| Crystal | Symmetry | Functional | Remark | Lattice parameter a [Å] | c lattice constant [Å] | experiment |
|---|---|---|---|---|---|---|
| AlB2-type plutonium diboride | P6/mmm | GGA-PBEsol | not the ground state | 3.114 | 3.941 | a = 3.18, c = 3.9 Å (diffraction) |